Simulation summary

Formula; Space group; System; Method; Result; measured
Sn2CuCoNb2(11-20) slab; P3m1; slab thickness = 4.3 Å; r2SCAN; work function 4.4 eV; -
gallium phosphide; R-3m; -; RPBE; "calculated widest gap near the Fermi level 0.948 eV; calculated gap between filled and empty levels 0.948 eV"; GaP (zinc-blende, F-43m): band gap = 2.3 eV (indirect)
IrAlNb6; Pm-3; -; PW91; "density of states within about 0.4 eV of the Fermi level 0.935 states/eV per atom; shear modulus (Hill average) 87.17 GPa; Young's modulus (Hill average) 227.2 GPa; highest zone-centre vibration of the computed cell 289.1 cm⁻¹; energy of mixing from Nb3Ir and Nb3Al in the Pm-3n structure -28.48 meV/atom; Poisson's ratio (Hill average) 0.303"; -
Zn2Cu5; C2/m; -; LDA; density of states within about 0.2 eV of the Fermi level 0.259 states/eV per atom; -
antiperovskite PbSr3O; -; -; WC; volume 27 Å³/atom; volume = 27.32 Å³/atom (diffraction)
Mg4GeSiO8; P3m1; neutral antisite germanium on the magnesium sublattice (site 1 of 2), pure-element reservoirs, 28-atom supercell; PBE; formation energy 5.1 eV; -
Ni9Fe2Mn(0001) slab; P-3m1; slab thickness = 6.1 Å; PBEsol; work function 5.2 eV; -
Pd2SrAs2; P4/mmm; -; r2SCAN; density of states within about 0.4 eV of the Fermi level 0.362 states/eV per atom; -